Calculated properties

Compound	Symmetry	Method	Atomic volume [Å³/atom]	lab value
Pt2Si	I4/mmm	r2SCAN	15.4	volume = 15.49 Å³/atom (diffraction)